{"formula": "ZnNa2Ge2S6", "sg": "#9", "observed": "band gap = 3.25 eV", "xc": "PBE", "remark": "it relaxed far from the starting structure", "calculated least direct gap [eV]": 2.19}
{"formula": "CdBiO2Cl", "sg": "#11", "xc": "B3LYP", "remark": "it relaxed far from the starting structure", "calculated least direct gap [eV]": 4.41}
{"formula": "chalcopyrite copper aluminum telluride", "case": "on the r2SCAN+rVV10 structure", "observed": "band gap = 2.06 eV", "xc": "CAM-B3LYP", "calculated least direct gap [eV]": 4.79}
{"formula": "inyoite (CaB3O3(OH)5·4H2O)", "xc": "HSEsol", "calculated least direct gap [eV]": 6.92}
{"formula": "strontianite (strontium carbonate)", "xc": "PBE0", "calculated least direct gap [eV]": 7.27}
{"formula": "barium orthovanadate (Ba3V2O8)", "sg": "#166", "observed": "band gap = 3.57 eV (powder, UV-vis diffuse reflectance)", "xc": "PBE0", "calculated least direct gap [eV]": 6.43}
{"formula": "α-molybdic oxide", "sg": "#62", "observed": "MoO3 (orthorhombic alpha-MoO3, Pnma): smallest direct gap = 3.2 eV (nanostructure, diffuse reflectance spectroscopy)", "xc": "HSEsol", "calculated least direct gap [eV]": 4.25}
{"formula": "livingstonite HgSb4S8", "case": "on the r2SCAN+rVV10 structure", "xc": "G₀W₀@r2SCAN, plus r2SCAN's shift by spin-orbit coupling", "calculated least direct gap [eV]": 1.88}
{"formula": "ZrCuCsS3", "sg": "#63", "case": "on the r2SCAN structure", "observed": "band gap = 1.42 eV (diffuse reflectance)", "xc": "B3LYP", "calculated least direct gap [eV]": 1.91}
{"formula": "Ba2V4Te3O18", "sg": "C2/c", "xc": "r2SCAN0", "calculated least direct gap [eV]": 5.35}
{"formula": "VAgK2S4", "sg": "#70", "case": "on the r2SCAN+rVV10 structure", "xc": "LC-ωPBE", "calculated least direct gap [eV]": 7.17}
{"formula": "AsSeI", "sg": "#14", "case": "on the r2SCAN+rVV10 structure", "xc": "G₀W₀@r2SCAN, plus r2SCAN's shift by spin-orbit coupling", "calculated least direct gap [eV]": 2.24}
{"formula": "NaSb", "sg": "#14", "case": "on the r2SCAN+rVV10 structure", "observed": "band gap = 0.82 eV", "xc": "PBE0", "calculated least direct gap [eV]": 1.71}
{"formula": "sursassite (Mn2Al3Si3O14H3)", "xc": "rev-vdW-DF2", "calculated least direct gap [eV]": 2.29}
{"formula": "HgBaSe2", "sg": "#26", "case": "on the r2SCAN+rVV10 structure", "observed": "band gap = 1.56 eV (optical diffuse reflectance spectroscopy)", "xc": "LC-ωPBE", "calculated least direct gap [eV]": 5.88}
{"formula": "PrLuSe3", "sg": "Cmcm", "xc": "HSE06+D3", "remark": "4f levels left out", "calculated least direct gap [eV]": 1.52}
{"formula": "K3Ta2AsSe11", "sg": "Cc", "case": "on the r2SCAN+rVV10 structure", "xc": "DD-RSH-CAM with spin-orbit coupling", "calculated least direct gap [eV]": 2.31}
{"formula": "SnTl2S3", "sg": "#12", "observed": "band gap = 1.44 eV (monoclinic)", "xc": "PBEsol", "calculated least direct gap [eV]": 0.59}
{"formula": "Bi2ZnB2O7", "sg": "Pba2", "case": "on the r2SCAN structure", "xc": "CAM-B3LYP", "calculated least direct gap [eV]": 6.89}
{"formula": "marokite (Mn2CaO4)", "xc": "vdW-DF-cx", "calculated least direct gap [eV]": 1.40}
{"formula": "hydrophilite (calcium dichloride)", "observed": "band gap = 10.5 eV (single crystal, XPS and quantum yield)", "xc": "r2SCAN+D3", "calculated least direct gap [eV]": 6.08}
{"formula": "KBOC (K3B6O10Cl)", "sg": "#160", "case": "on the r2SCAN structure", "xc": "an optimally tuned hybrid", "calculated least direct gap [eV]": 9.50}
{"formula": "tetragonal AuCsI3 perovskite", "sg": "#139", "case": "on the r2SCAN+rVV10 structure", "observed": "optical gap = 1.31 eV (distorted perovskite, optical reflectivity)", "xc": "PBE0", "calculated least direct gap [eV]": 1.31}
{"formula": "Zn2CaN2", "sg": "#164", "observed": "band gap = 1.92 eV (trigonal, isostructural to CaMg2N2, ceramic, 300 K, photoluminescence)", "xc": "r2SCAN+rVV10", "calculated least direct gap [eV]": 1.14}